Calculated properties

Experiment gives As2SnZn (I-42d) a volume of 25.04 Å³/atom (diffraction). self-consistent phonons (a learned potential corrected by r²SCAN, on DFT's structure as the potential relaxed it when warm) predicts that chalcopyrite As2SnZn (I-42d) (temperature: 300) has a static frequency of the softest supercell mode at 300 K from SCPH with an r2SCAN-corrected MLIP of 36 cm⁻¹, a static frequency of the softest cell-doubling mode at 300 K (SCPH, r2SCAN-corrected potential) of 50 cm⁻¹, a static frequency of the lowest-lying zone-centre optic mode at 300 K by SCPH with an interatomic potential corrected to the r2SCAN level of 64 cm⁻¹, a static frequency of the lowest zone-center optical phonon, if polar, at 300 K (SCPH, r2SCAN-corrected potential) of 64 cm⁻¹, an anharmonicity measure σ including zero-point motion at 300 K from SCPH with an r2SCAN-corrected potential of 0.19 and a SCPH atomic volume at 300 K using an r2SCAN-corrected potential of 25.48 Å³/atom.
self-consistent phonons (a learned potential corrected by r²SCAN, on DFT's structure as the potential relaxed it when warm) gives orthorhombic BBaF5 (Pmn2_1) (temperature: 300) a static frequency of the softest supercell mode at 300 K from SCPH with an r2SCAN-corrected MLIP of 21 cm⁻¹, a static frequency of the softest cell-doubling mode at 300 K (SCPH, r2SCAN-corrected potential) of 26 cm⁻¹, a static frequency of the lowest-lying zone-centre optic mode at 300 K by SCPH with an interatomic potential corrected to the r2SCAN level of 21 cm⁻¹, an anharmonicity measure σ including zero-point motion at 300 K from SCPH with an r2SCAN-corrected potential of 0.29, a SCPH atomic volume at 300 K using an r2SCAN-corrected potential of 13.90 Å³/atom and a SCPH lattice vibrational free energy at 300 K (r2SCAN-corrected machine-learned force field) of 31.1 meV atom⁻¹.